Calculated properties

scheelite-type LuVO4, (110)-plane biaxial strain: +1%; PET-MAD-S 1.6 (machine-learned potential); mean atomic volume 11.4 Å^3/atom [observed: unstrained LuVO4 (I41/amd): volume = 12.80 Å³/atom (298 K, diffraction)]
ordered Hf0.5Ti0.5Sn2 (I422, tetragonal); r2SCAN+D3(BJ)-ATM; mean atomic volume 24.2 Å^3/atom
LiFeHf2O6 (R3, rhombohedral); MACE-MPA-0 (machine-learned potential); mean atomic volume 11.7 Å^3/atom
ordered Sc0.25In0.5Al0.25N (Cmmm, orthorhombic); r2SCAN; mean atomic volume 11.4 Å^3/atom
AgAlSTe (I212121); PBEsol; mean atomic volume 24.9 Å^3/atom
CuAlGaS3Br (Cm); PBEsol; mean atomic volume 21.1 Å^3/atom
In6P3SbAs2 (Cm, monoclinic); r2SCAN+D3(BJ)-ATM; mean atomic volume 27.8 Å^3/atom
Y2AgCu3 (P4mm); PBEsol; mean atomic volume 17.9 Å^3/atom
YGaO2S (P4mm, tetragonal); LDA; mean atomic volume 15.0 Å^3/atom
WInO4 (Cmmm); vdW-DF-cx; mean atomic volume 12.3 Å^3/atom
YLa2Ga3 (P4/mmm); HSE06; mean atomic volume 25.4 Å^3/atom
ScRhZn2 (I4/mmm, tetragonal); MS2; mean atomic volume 15.1 Å^3/atom
Rh2CoSb (I4/mmm); HSE06; mean atomic volume 14.7 Å^3/atom
La4SeS3At4 (Cm); HSE06+D3(BJ); mean atomic volume 34.9 Å^3/atom
Ga5N2As3 (R3m, rhombohedral), at 9 GPa; r2SCAN; mean atomic volume 16.5 Å^3/atom
ordered Hg0.4Zn0.6S0.4Se0.6 (R3m, rhombohedral); SOGGA; mean atomic volume 23.3 Å^3/atom
LaGaOSe2 (Pbcm, orthorhombic); HSE12s+SOC; mean atomic volume 20.2 Å^3/atom
PtCd2 (Fm-3m, cubic); LDA+SOC; mean atomic volume 20.4 Å^3/atom
ordered In0.5Al0.5P0.5As0.5 (Pmm2, orthorhombic), uniaxially strained by -0.75% along [001]; HSE06; mean atomic volume 24.1 Å^3/atom
Au3Zn (P-6m2); PBEsol; mean atomic volume 16.3 Å^3/atom [observed: Au3Zn (Cmce): volume = 16.26 Å³/atom (diffraction)]
IrRu (R-3m, rhombohedral); PBEsol; mean atomic volume 13.7 Å^3/atom
NdInOSe2 (P4/nmm, tetragonal); HSE06; mean atomic volume 22.2 Å^3/atom
HfPtSe3Te (P3m1, trigonal), (0001)-plane biaxial strain: -0.75%; HSE06+D3(BJ); mean atomic volume 22.8 Å^3/atom
BeZnSeTe (P3m1, trigonal), at 0.5 GPa; PBEsol; mean atomic volume 22.1 Å^3/atom
ZnSnBi2 (I-42d, tetragonal), uniaxially strained by +0.75% along [001]; LDA; mean atomic volume 32.9 Å^3/atom
CaTe3 (Aea2); PBEsol; mean atomic volume 31.6 Å^3/atom
body-centered cubic W; rev-vdW-DF2; mean atomic volume 15.8 Å^3/atom [observed: volume = 15.85 Å³/atom (diffraction)]
CaFeBiHfO6 (R3, rhombohedral); r2SCAN (remark: not the ground state); mean atomic volume 13.3 Å^3/atom
antiperovskite Co4N, uniaxially strained by +1% along [111]; PBEsol; mean atomic volume 9.9 Å^3/atom
Ba6HfO8 (Fm-3m); HSE06; mean atomic volume 20.6 Å^3/atom
AlN (F-43m); WC; mean atomic volume 10.5 Å^3/atom [observed: AlN (P63mc): volume = 10.43 Å³/atom (diffraction)]
Cd3Hg3Se2TeS3 (Cm, monoclinic); PBEsol; mean atomic volume 27.6 Å^3/atom